We ran Boltzmann equation in PET-MAD, on a structure that the potential relaxed and DFT didn't on CdGeN2 (I-42d) (temperature: 300, grain: 20) and found that its wave-like tunneling fraction of κ_L at 300 K from the Boltzmann transport equation with a machine learning potential is 0.71 %, its 4-phonon scattering normalised by total scattering for heat-transporting modes at 300 K (phonon Boltzmann equation, MLFF) is 4.8 %, its cutoff MFP giving half of the total lattice thermal conductivity at 300 K by the BTE with a machine-learned force field is 282.5 nm, its BTE-calculated a-axis lattice thermal conductivity κ_L at T = 300 K using a machine learning potential (MLP) is 26.66 W m-1 K-1, its κ_L along b at 300 K (BTE, MLIP) is 26.66 W m-1 K-1 and its c-axis lattice thermal conductivity at 300 K from the Boltzmann transport equation with a machine-learned potential is 23.39 W m-1 K-1.

We ran Boltzmann equation in PET-MAD, on a structure that the potential relaxed and DFT didn't on GeMg4O8Si (F-43m) (temperature: 300) and found that its wave-like tunneling fraction of κ_L at 300 K from the Boltzmann transport equation with a machine learning potential is 2.74 %, its 4-phonon scattering normalised by total scattering for heat-transporting modes at 300 K (phonon Boltzmann equation, MLFF) is 2.6 %, its cutoff MFP giving half of the total lattice thermal conductivity at 300 K by the BTE with a machine-learned force field is 70.5 nm, its BTE-calculated a-axis lattice thermal conductivity κ_L at T = 300 K using a machine learning potential (MLP) is 22.07 W m-1 K-1, its κ_L along b at 300 K (BTE, MLIP) is 22.07 W m-1 K-1 and its c-axis lattice thermal conductivity at 300 K from the Boltzmann transport equation with a machine-learned potential is 22.07 W m-1 K-1.

When KO9V4 (P4/n) (temperature: 300) is calculated with Boltzmann equation in PET-OMat, on a structure that the potential relaxed and DFT didn't, the wave-like tunneling fraction of κ_L at 300 K from the Boltzmann transport equation with a machine learning potential is 19.11 %, the 4-phonon scattering normalised by total scattering for heat-transporting modes at 300 K (phonon Boltzmann equation, MLFF) is 12.8 %, the cutoff MFP giving half of the total lattice thermal conductivity at 300 K by the BTE with a machine-learned force field is 4.8 nm, the BTE-calculated a-axis lattice thermal conductivity κ_L at T = 300 K using a machine learning potential (MLP) is 2.19 W m-1 K-1, the κ_L along b at 300 K (BTE, MLIP) is 2.19 W m-1 K-1 and the c-axis lattice thermal conductivity at 300 K from the Boltzmann transport equation with a machine-learned potential is 0.49 W m-1 K-1.

We ran Boltzmann equation in PET-MAD, on a structure that the potential relaxed and DFT didn't on Mg7Ge2Bi2 (P42/mmc) (temperature: 300) and found that its wave-like tunneling fraction of κ_L at 300 K from the Boltzmann transport equation with a machine learning potential is 14.23 %, its 4-phonon scattering normalised by total scattering for heat-transporting modes at 300 K (phonon Boltzmann equation, MLFF) is 5.0 %, its cutoff MFP giving half of the total lattice thermal conductivity at 300 K by the BTE with a machine-learned force field is 28.8 nm, its BTE-calculated a-axis lattice thermal conductivity κ_L at T = 300 K using a machine learning potential (MLP) is 1.82 W m-1 K-1, its κ_L along b at 300 K (BTE, MLIP) is 1.82 W m-1 K-1 and its c-axis lattice thermal conductivity at 300 K from the Boltzmann transport equation with a machine-learned potential is 2.34 W m-1 K-1.

When GeNi2O4 (Fd-3m) (temperature: 300) is calculated with Boltzmann equation in PET-OMat, on a structure that the potential relaxed and DFT didn't, the wave-like tunneling fraction of κ_L at 300 K from the Boltzmann transport equation with a machine learning potential is 1.78 %, the 4-phonon scattering normalised by total scattering for heat-transporting modes at 300 K (phonon Boltzmann equation, MLFF) is 2.9 %, the cutoff MFP giving half of the total lattice thermal conductivity at 300 K by the BTE with a machine-learned force field is 124.1 nm, the BTE-calculated a-axis lattice thermal conductivity κ_L at T = 300 K using a machine learning potential (MLP) is 28.69 W m-1 K-1, the κ_L along b at 300 K (BTE, MLIP) is 28.69 W m-1 K-1 and the c-axis lattice thermal conductivity at 300 K from the Boltzmann transport equation with a machine-learned potential is 28.69 W m-1 K-1.

We ran Boltzmann equation in PET-MAD, on a structure that the potential relaxed and DFT didn't on La3Cu4ScO8 (P63/mmc) (temperature: 300) and found that its wave-like tunneling fraction of κ_L at 300 K from the Boltzmann transport equation with a machine learning potential is 8.64 %, its 4-phonon scattering normalised by total scattering for heat-transporting modes at 300 K (phonon Boltzmann equation, MLFF) is 10.9 %, its cutoff MFP giving half of the total lattice thermal conductivity at 300 K by the BTE with a machine-learned force field is 20.3 nm, its BTE-calculated a-axis lattice thermal conductivity κ_L at T = 300 K using a machine learning potential (MLP) is 3.03 W m-1 K-1, its κ_L along b at 300 K (BTE, MLIP) is 3.03 W m-1 K-1 and its c-axis lattice thermal conductivity at 300 K from the Boltzmann transport equation with a machine-learned potential is 3.58 W m-1 K-1.

We ran Boltzmann equation in PET-MAD, on a structure that the potential relaxed and DFT didn't on BiSc3Mo2O12 (P2/c) (temperature: 300) and found that its wave-like tunneling fraction of κ_L at 300 K from the Boltzmann transport equation with a machine learning potential is 45.39 %, its 4-phonon scattering normalised by total scattering for heat-transporting modes at 300 K (phonon Boltzmann equation, MLFF) is 8.5 %, its cutoff MFP giving half of the total lattice thermal conductivity at 300 K by the BTE with a machine-learned force field is 2.4 nm, its BTE-calculated a-axis lattice thermal conductivity κ_L at T = 300 K using a machine learning potential (MLP) is 1.70 W m-1 K-1, its κ_L along b at 300 K (BTE, MLIP) is 1.37 W m-1 K-1 and its c-axis lattice thermal conductivity at 300 K from the Boltzmann transport equation with a machine-learned potential is 2.00 W m-1 K-1.

When MgTe (F-43m) (temperature: 300) is calculated with Boltzmann equation in PET-MAD, on a structure that the potential relaxed and DFT didn't, the wave-like tunneling fraction of κ_L at 300 K from the Boltzmann transport equation with a machine learning potential is 1.05 %, the 4-phonon scattering normalised by total scattering for heat-transporting modes at 300 K (phonon Boltzmann equation, MLFF) is 19.4 %, the cutoff MFP giving half of the total lattice thermal conductivity at 300 K by the BTE with a machine-learned force field is 163.9 nm, the BTE-calculated a-axis lattice thermal conductivity κ_L at T = 300 K using a machine learning potential (MLP) is 17.16 W m-1 K-1, the κ_L along b at 300 K (BTE, MLIP) is 17.16 W m-1 K-1 and the c-axis lattice thermal conductivity at 300 K from the Boltzmann transport equation with a machine-learned potential is 17.16 W m-1 K-1.

When IrPTe (Pmn21) (temperature: 300) is calculated with Boltzmann equation in PET-MAD, on a structure that the potential relaxed and DFT didn't, the wave-like tunneling fraction of κ_L at 300 K from the Boltzmann transport equation with a machine learning potential is 0.04 %, the 4-phonon scattering normalised by total scattering for heat-transporting modes at 300 K (phonon Boltzmann equation, MLFF) is 3.9 %, the cutoff MFP giving half of the total lattice thermal conductivity at 300 K by the BTE with a machine-learned force field is 134.6 nm, the BTE-calculated a-axis lattice thermal conductivity κ_L at T = 300 K using a machine learning potential (MLP) is 45.51 W m-1 K-1, the κ_L along b at 300 K (BTE, MLIP) is 30.78 W m-1 K-1 and the c-axis lattice thermal conductivity at 300 K from the Boltzmann transport equation with a machine-learned potential is 37.82 W m-1 K-1.

When Sr11GaSb9 (Iba2) (temperature: 300) is calculated with Boltzmann equation in PET-MAD, on a structure that the potential relaxed and DFT didn't, the wave-like tunneling fraction of κ_L at 300 K from the Boltzmann transport equation with a machine learning potential is 42.61 %, the 4-phonon scattering normalised by total scattering for heat-transporting modes at 300 K (phonon Boltzmann equation, MLFF) is 10.2 %, the cutoff MFP giving half of the total lattice thermal conductivity at 300 K by the BTE with a machine-learned force field is 16.5 nm, the BTE-calculated a-axis lattice thermal conductivity κ_L at T = 300 K using a machine learning potential (MLP) is 0.51 W m-1 K-1, the κ_L along b at 300 K (BTE, MLIP) is 0.48 W m-1 K-1 and the c-axis lattice thermal conductivity at 300 K from the Boltzmann transport equation with a machine-learned potential is 0.53 W m-1 K-1.

When Bi2Cs3Y (Ibam) (temperature: 300) is calculated with Boltzmann equation in PET-MAD, on a structure that the potential relaxed and DFT didn't, the wave-like tunneling fraction of κ_L at 300 K from the Boltzmann transport equation with a machine learning potential is 20.81 %, the 4-phonon scattering normalised by total scattering for heat-transporting modes at 300 K (phonon Boltzmann equation, MLFF) is 20.0 %, the cutoff MFP giving half of the total lattice thermal conductivity at 300 K by the BTE with a machine-learned force field is 4.5 nm, the BTE-calculated a-axis lattice thermal conductivity κ_L at T = 300 K using a machine learning potential (MLP) is 0.19 W m-1 K-1, the κ_L along b at 300 K (BTE, MLIP) is 0.23 W m-1 K-1 and the c-axis lattice thermal conductivity at 300 K from the Boltzmann transport equation with a machine-learned potential is 0.55 W m-1 K-1.

When Cu4K2O3 (I-4m2) (temperature: 300, grain: 20) is calculated with Boltzmann equation in PET-MAD, on a structure that the potential relaxed and DFT didn't, the wave-like tunneling fraction of κ_L at 300 K from the Boltzmann transport equation with a machine learning potential is 32.74 %, the 4-phonon scattering normalised by total scattering for heat-transporting modes at 300 K (phonon Boltzmann equation, MLFF) is 10.8 %, the cutoff MFP giving half of the total lattice thermal conductivity at 300 K by the BTE with a machine-learned force field is 12.4 nm, the BTE-calculated a-axis lattice thermal conductivity κ_L at T = 300 K using a machine learning potential (MLP) is 0.69 W m-1 K-1, the κ_L along b at 300 K (BTE, MLIP) is 0.69 W m-1 K-1 and the c-axis lattice thermal conductivity at 300 K from the Boltzmann transport equation with a machine-learned potential is 1.12 W m-1 K-1.

We ran Boltzmann equation in PET-MAD, on a structure that the potential relaxed and DFT didn't on Co3O6Y (Cm) (temperature: 300) and found that its wave-like tunneling fraction of κ_L at 300 K from the Boltzmann transport equation with a machine learning potential is 0.68 %, its 4-phonon scattering normalised by total scattering for heat-transporting modes at 300 K (phonon Boltzmann equation, MLFF) is 3.1 %, its cutoff MFP giving half of the total lattice thermal conductivity at 300 K by the BTE with a machine-learned force field is 47.1 nm, its BTE-calculated a-axis lattice thermal conductivity κ_L at T = 300 K using a machine learning potential (MLP) is 42.73 W m-1 K-1, its κ_L along b at 300 K (BTE, MLIP) is 40.20 W m-1 K-1 and its c-axis lattice thermal conductivity at 300 K from the Boltzmann transport equation with a machine-learned potential is 20.32 W m-1 K-1.

We ran Boltzmann equation in PET-MAD, on a structure that the potential relaxed and DFT didn't on BiScS3 (Pnma) (temperature: 300) and found that its wave-like tunneling fraction of κ_L at 300 K from the Boltzmann transport equation with a machine learning potential is 7.61 %, its 4-phonon scattering normalised by total scattering for heat-transporting modes at 300 K (phonon Boltzmann equation, MLFF) is 6.9 %, its cutoff MFP giving half of the total lattice thermal conductivity at 300 K by the BTE with a machine-learned force field is 24.2 nm, its BTE-calculated a-axis lattice thermal conductivity κ_L at T = 300 K using a machine learning potential (MLP) is 2.28 W m-1 K-1, its κ_L along b at 300 K (BTE, MLIP) is 4.94 W m-1 K-1 and its c-axis lattice thermal conductivity at 300 K from the Boltzmann transport equation with a machine-learned potential is 0.95 W m-1 K-1.

When AgS2Tl (I-42d) (temperature: 300) is calculated with Boltzmann equation in PET-MAD, on a structure that the potential relaxed and DFT didn't, the wave-like tunneling fraction of κ_L at 300 K from the Boltzmann transport equation with a machine learning potential is 8.05 %, the 4-phonon scattering normalised by total scattering for heat-transporting modes at 300 K (phonon Boltzmann equation, MLFF) is 39.4 %, the cutoff MFP giving half of the total lattice thermal conductivity at 300 K by the BTE with a machine-learned force field is 31.2 nm, the BTE-calculated a-axis lattice thermal conductivity κ_L at T = 300 K using a machine learning potential (MLP) is 1.21 W m-1 K-1, the κ_L along b at 300 K (BTE, MLIP) is 1.21 W m-1 K-1 and the c-axis lattice thermal conductivity at 300 K from the Boltzmann transport equation with a machine-learned potential is 1.44 W m-1 K-1.

When Al2AsGaSe3 (Pmm2) (temperature: 300) is calculated with Boltzmann equation in PET-MAD, on a structure that the potential relaxed and DFT didn't, the wave-like tunneling fraction of κ_L at 300 K from the Boltzmann transport equation with a machine learning potential is 0.54 %, the 4-phonon scattering normalised by total scattering for heat-transporting modes at 300 K (phonon Boltzmann equation, MLFF) is 11.4 %, the cutoff MFP giving half of the total lattice thermal conductivity at 300 K by the BTE with a machine-learned force field is 80.5 nm, the BTE-calculated a-axis lattice thermal conductivity κ_L at T = 300 K using a machine learning potential (MLP) is 16.60 W m-1 K-1, the κ_L along b at 300 K (BTE, MLIP) is 7.96 W m-1 K-1 and the c-axis lattice thermal conductivity at 300 K from the Boltzmann transport equation with a machine-learned potential is 8.61 W m-1 K-1.

We ran Boltzmann equation in PET-MAD, on a structure that the potential relaxed and DFT didn't on CdSeTeZn (R3m) (temperature: 300) and found that its wave-like tunneling fraction of κ_L at 300 K from the Boltzmann transport equation with a machine learning potential is 0.89 %, its 4-phonon scattering normalised by total scattering for heat-transporting modes at 300 K (phonon Boltzmann equation, MLFF) is 19.3 %, its cutoff MFP giving half of the total lattice thermal conductivity at 300 K by the BTE with a machine-learned force field is 121.6 nm, its BTE-calculated a-axis lattice thermal conductivity κ_L at T = 300 K using a machine learning potential (MLP) is 8.06 W m-1 K-1, its κ_L along b at 300 K (BTE, MLIP) is 8.06 W m-1 K-1 and its c-axis lattice thermal conductivity at 300 K from the Boltzmann transport equation with a machine-learned potential is 6.83 W m-1 K-1.

When KLaO6TaV (Pc) (temperature: 300) is calculated with Boltzmann equation in PET-OMat, on a structure that the potential relaxed and DFT didn't, the wave-like tunneling fraction of κ_L at 300 K from the Boltzmann transport equation with a machine learning potential is 28.20 %, the 4-phonon scattering normalised by total scattering for heat-transporting modes at 300 K (phonon Boltzmann equation, MLFF) is 6.4 %, the cutoff MFP giving half of the total lattice thermal conductivity at 300 K by the BTE with a machine-learned force field is 15.2 nm, the BTE-calculated a-axis lattice thermal conductivity κ_L at T = 300 K using a machine learning potential (MLP) is 2.03 W m-1 K-1, the κ_L along b at 300 K (BTE, MLIP) is 2.20 W m-1 K-1 and the c-axis lattice thermal conductivity at 300 K from the Boltzmann transport equation with a machine-learned potential is 2.18 W m-1 K-1.

When Al2GeSb4Zn (I-4) (temperature: 300) is calculated with Boltzmann equation in PET-MAD, on a structure that the potential relaxed and DFT didn't, the wave-like tunneling fraction of κ_L at 300 K from the Boltzmann transport equation with a machine learning potential is 0.19 %, the 4-phonon scattering normalised by total scattering for heat-transporting modes at 300 K (phonon Boltzmann equation, MLFF) is 14.4 %, the cutoff MFP giving half of the total lattice thermal conductivity at 300 K by the BTE with a machine-learned force field is 937.2 nm, the BTE-calculated a-axis lattice thermal conductivity κ_L at T = 300 K using a machine learning potential (MLP) is 33.34 W m-1 K-1, the κ_L along b at 300 K (BTE, MLIP) is 33.34 W m-1 K-1 and the c-axis lattice thermal conductivity at 300 K from the Boltzmann transport equation with a machine-learned potential is 31.00 W m-1 K-1.

We ran Boltzmann equation in PET-MAD, on a structure that the potential relaxed and DFT didn't on Mg2Pb (Fm-3m) (temperature: 300) and found that its wave-like tunneling fraction of κ_L at 300 K from the Boltzmann transport equation with a machine learning potential is 2.46 %, its 4-phonon scattering normalised by total scattering for heat-transporting modes at 300 K (phonon Boltzmann equation, MLFF) is 14.0 %, its cutoff MFP giving half of the total lattice thermal conductivity at 300 K by the BTE with a machine-learned force field is 29.3 nm, its BTE-calculated a-axis lattice thermal conductivity κ_L at T = 300 K using a machine learning potential (MLP) is 6.38 W m-1 K-1, its κ_L along b at 300 K (BTE, MLIP) is 6.38 W m-1 K-1 and its c-axis lattice thermal conductivity at 300 K from the Boltzmann transport equation with a machine-learned potential is 6.38 W m-1 K-1.

When Ag3BiNiO6 (C2) (temperature: 300) is calculated with Boltzmann equation in PET-MAD, on a structure that the potential relaxed and DFT didn't, the wave-like tunneling fraction of κ_L at 300 K from the Boltzmann transport equation with a machine learning potential is 3.79 %, the 4-phonon scattering normalised by total scattering for heat-transporting modes at 300 K (phonon Boltzmann equation, MLFF) is 14.5 %, the cutoff MFP giving half of the total lattice thermal conductivity at 300 K by the BTE with a machine-learned force field is 22.8 nm, the BTE-calculated a-axis lattice thermal conductivity κ_L at T = 300 K using a machine learning potential (MLP) is 2.95 W m-1 K-1, the κ_L along b at 300 K (BTE, MLIP) is 2.85 W m-1 K-1 and the c-axis lattice thermal conductivity at 300 K from the Boltzmann transport equation with a machine-learned potential is 7.40 W m-1 K-1.

When CuO2Rh (R-3m) (temperature: 300) is calculated with Boltzmann equation in PET-MAD, on a structure that the potential relaxed and DFT didn't, the wave-like tunneling fraction of κ_L at 300 K from the Boltzmann transport equation with a machine learning potential is 0.20 %, the 4-phonon scattering normalised by total scattering for heat-transporting modes at 300 K (phonon Boltzmann equation, MLFF) is 23.3 %, the cutoff MFP giving half of the total lattice thermal conductivity at 300 K by the BTE with a machine-learned force field is 60.3 nm, the BTE-calculated a-axis lattice thermal conductivity κ_L at T = 300 K using a machine learning potential (MLP) is 51.80 W m-1 K-1, the κ_L along b at 300 K (BTE, MLIP) is 51.80 W m-1 K-1 and the c-axis lattice thermal conductivity at 300 K from the Boltzmann transport equation with a machine-learned potential is 54.04 W m-1 K-1.

We ran Boltzmann equation in PET-MAD, on a structure that the potential relaxed and DFT didn't on BaCu2O2 (I41/amd) (temperature: 300) and found that its wave-like tunneling fraction of κ_L at 300 K from the Boltzmann transport equation with a machine learning potential is 13.12 %, its 4-phonon scattering normalised by total scattering for heat-transporting modes at 300 K (phonon Boltzmann equation, MLFF) is 16.4 %, its cutoff MFP giving half of the total lattice thermal conductivity at 300 K by the BTE with a machine-learned force field is 8.4 nm, its BTE-calculated a-axis lattice thermal conductivity κ_L at T = 300 K using a machine learning potential (MLP) is 2.74 W m-1 K-1, its κ_L along b at 300 K (BTE, MLIP) is 2.74 W m-1 K-1 and its c-axis lattice thermal conductivity at 300 K from the Boltzmann transport equation with a machine-learned potential is 1.79 W m-1 K-1.

We ran Boltzmann equation in PET-MAD, on a structure that the potential relaxed and DFT didn't on KS6VW2 (P-62m) (temperature: 300) and found that its wave-like tunneling fraction of κ_L at 300 K from the Boltzmann transport equation with a machine learning potential is 0.70 %, its 4-phonon scattering normalised by total scattering for heat-transporting modes at 300 K (phonon Boltzmann equation, MLFF) is 6.8 %, its cutoff MFP giving half of the total lattice thermal conductivity at 300 K by the BTE with a machine-learned force field is 69.4 nm, its BTE-calculated a-axis lattice thermal conductivity κ_L at T = 300 K using a machine learning potential (MLP) is 15.80 W m-1 K-1, its κ_L along b at 300 K (BTE, MLIP) is 15.80 W m-1 K-1 and its c-axis lattice thermal conductivity at 300 K from the Boltzmann transport equation with a machine-learned potential is 1.13 W m-1 K-1.

When O4PtSn (Cmmm) (temperature: 300) is calculated with Boltzmann equation in PET-MAD, on a structure that the potential relaxed and DFT didn't, the wave-like tunneling fraction of κ_L at 300 K from the Boltzmann transport equation with a machine learning potential is 1.04 %, the 4-phonon scattering normalised by total scattering for heat-transporting modes at 300 K (phonon Boltzmann equation, MLFF) is 14.3 %, the cutoff MFP giving half of the total lattice thermal conductivity at 300 K by the BTE with a machine-learned force field is 34.5 nm, the BTE-calculated a-axis lattice thermal conductivity κ_L at T = 300 K using a machine learning potential (MLP) is 13.86 W m-1 K-1, the κ_L along b at 300 K (BTE, MLIP) is 15.83 W m-1 K-1 and the c-axis lattice thermal conductivity at 300 K from the Boltzmann transport equation with a machine-learned potential is 34.84 W m-1 K-1.

When CdGe14Se2 (P-3m1) (temperature: 300) is calculated with Boltzmann equation in PET-MAD, on a structure that the potential relaxed and DFT didn't, the wave-like tunneling fraction of κ_L at 300 K from the Boltzmann transport equation with a machine learning potential is 3.22 %, the 4-phonon scattering normalised by total scattering for heat-transporting modes at 300 K (phonon Boltzmann equation, MLFF) is 13.1 %, the cutoff MFP giving half of the total lattice thermal conductivity at 300 K by the BTE with a machine-learned force field is 42.7 nm, the BTE-calculated a-axis lattice thermal conductivity κ_L at T = 300 K using a machine learning potential (MLP) is 10.76 W m-1 K-1, the κ_L along b at 300 K (BTE, MLIP) is 10.76 W m-1 K-1 and the c-axis lattice thermal conductivity at 300 K from the Boltzmann transport equation with a machine-learned potential is 5.21 W m-1 K-1.

When Li2O4PdZn2 (Immm) (temperature: 300) is calculated with Boltzmann equation in PET-MAD, on a structure that the potential relaxed and DFT didn't, the wave-like tunneling fraction of κ_L at 300 K from the Boltzmann transport equation with a machine learning potential is 1.55 %, the 4-phonon scattering normalised by total scattering for heat-transporting modes at 300 K (phonon Boltzmann equation, MLFF) is 6.9 %, the cutoff MFP giving half of the total lattice thermal conductivity at 300 K by the BTE with a machine-learned force field is 33.6 nm, the BTE-calculated a-axis lattice thermal conductivity κ_L at T = 300 K using a machine learning potential (MLP) is 29.11 W m-1 K-1, the κ_L along b at 300 K (BTE, MLIP) is 12.15 W m-1 K-1 and the c-axis lattice thermal conductivity at 300 K from the Boltzmann transport equation with a machine-learned potential is 9.17 W m-1 K-1.

We ran Boltzmann equation in PET-MAD, on a structure that the potential relaxed and DFT didn't on NaAg3Ni2O6 (C2/m) (temperature: 300) and found that its wave-like tunneling fraction of κ_L at 300 K from the Boltzmann transport equation with a machine learning potential is 2.29 %, its 4-phonon scattering normalised by total scattering for heat-transporting modes at 300 K (phonon Boltzmann equation, MLFF) is 11.8 %, its cutoff MFP giving half of the total lattice thermal conductivity at 300 K by the BTE with a machine-learned force field is 25.4 nm, its BTE-calculated a-axis lattice thermal conductivity κ_L at T = 300 K using a machine learning potential (MLP) is 10.71 W m-1 K-1, its κ_L along b at 300 K (BTE, MLIP) is 10.14 W m-1 K-1 and its c-axis lattice thermal conductivity at 300 K from the Boltzmann transport equation with a machine-learned potential is 17.83 W m-1 K-1.

When ordered FeGa2.5Al0.5 (P21) (temperature: 300) is calculated with Boltzmann equation in PET-MAD, on a structure that the potential relaxed and DFT didn't, the wave-like tunneling fraction of κ_L at 300 K from the Boltzmann transport equation with a machine learning potential is 5.30 %, the 4-phonon scattering normalised by total scattering for heat-transporting modes at 300 K (phonon Boltzmann equation, MLFF) is 5.3 %, the cutoff MFP giving half of the total lattice thermal conductivity at 300 K by the BTE with a machine-learned force field is 49.6 nm, the BTE-calculated a-axis lattice thermal conductivity κ_L at T = 300 K using a machine learning potential (MLP) is 4.10 W m-1 K-1, the κ_L along b at 300 K (BTE, MLIP) is 4.18 W m-1 K-1 and the c-axis lattice thermal conductivity at 300 K from the Boltzmann transport equation with a machine-learned potential is 3.78 W m-1 K-1.

When BO4SnV (Pnma) (temperature: 300) is calculated with Boltzmann equation in PET-OMat, on a structure that the potential relaxed and DFT didn't, the wave-like tunneling fraction of κ_L at 300 K from the Boltzmann transport equation with a machine learning potential is 6.44 %, the 4-phonon scattering normalised by total scattering for heat-transporting modes at 300 K (phonon Boltzmann equation, MLFF) is 6.9 %, the cutoff MFP giving half of the total lattice thermal conductivity at 300 K by the BTE with a machine-learned force field is 56.8 nm, the BTE-calculated a-axis lattice thermal conductivity κ_L at T = 300 K using a machine learning potential (MLP) is 4.74 W m-1 K-1, the κ_L along b at 300 K (BTE, MLIP) is 5.95 W m-1 K-1 and the c-axis lattice thermal conductivity at 300 K from the Boltzmann transport equation with a machine-learned potential is 4.75 W m-1 K-1.

We ran Boltzmann equation in PET-MAD, on a structure that the potential relaxed and DFT didn't on LiAlO2 (P-4m2) (temperature: 300, grain: 20) and found that its wave-like tunneling fraction of κ_L at 300 K from the Boltzmann transport equation with a machine learning potential is 0.20 %, its 4-phonon scattering normalised by total scattering for heat-transporting modes at 300 K (phonon Boltzmann equation, MLFF) is 4.3 %, its cutoff MFP giving half of the total lattice thermal conductivity at 300 K by the BTE with a machine-learned force field is 59.0 nm, its BTE-calculated a-axis lattice thermal conductivity κ_L at T = 300 K using a machine learning potential (MLP) is 108.53 W m-1 K-1, its κ_L along b at 300 K (BTE, MLIP) is 108.53 W m-1 K-1 and its c-axis lattice thermal conductivity at 300 K from the Boltzmann transport equation with a machine-learned potential is 36.17 W m-1 K-1. Experimentally, LiAlO2 (P41212) has a thermal conductivity of 13.5 W/(m K) (300 K, experimental value quoted from Ortiz et al.).

We ran Boltzmann equation in PET-OMat, on a structure that the potential relaxed and DFT didn't on NiO (Fm-3m) (temperature: 300, grain: 20) and found that its wave-like tunneling fraction of κ_L at 300 K from the Boltzmann transport equation with a machine learning potential is 1.00 %, its 4-phonon scattering normalised by total scattering for heat-transporting modes at 300 K (phonon Boltzmann equation, MLFF) is 15.0 %, its cutoff MFP giving half of the total lattice thermal conductivity at 300 K by the BTE with a machine-learned force field is 152.6 nm, its BTE-calculated a-axis lattice thermal conductivity κ_L at T = 300 K using a machine learning potential (MLP) is 32.43 W m-1 K-1, its κ_L along b at 300 K (BTE, MLIP) is 32.43 W m-1 K-1 and its c-axis lattice thermal conductivity at 300 K from the Boltzmann transport equation with a machine-learned potential is 32.43 W m-1 K-1. In the lab, it shows a thermal conductivity of 0.37 W/(cm K) (single crystal, 310 K) and a thermal conductivity of 30 W/(m K) (300 K).